zinc-blende GaN in F-43m | revPBE | VRH shear modulus G: 95.51 GPa | E<sub>VRH</sub>: 242.3 GPa | elastic constant C<sub>11</sub>: 249.9 GPa | elastic constant C<sub>12</sub>: 136.9 GPa | elastic constant C<sub>44</sub>: 135.8 GPa | Poisson's ratio (Voigt–Reuss–Hill average): 0.269; vs measured: C11 = 285 GPa (4.7 K, picosecond acoustics); GaN (F-43m): Young's modulus = 293 GPa (film, Berkovich nanoindentation), C12 = 149 GPa (film, 515 nm, 295 K, surface Brillouin scattering), C44 = 157.7 GPa (film, 515 nm, 295 K, surface Brillouin scattering); GaN (P63mc): shear modulus = 123 GPa (isotropic average of measured elastic constants), Poisson's ratio = 0.23 (biaxial strain, survey of literature data, x-ray lattice strain)
BaSrZrPbO<sub>6</sub> in F-43m | TASK | average electron effective mass: 0.36 mₑ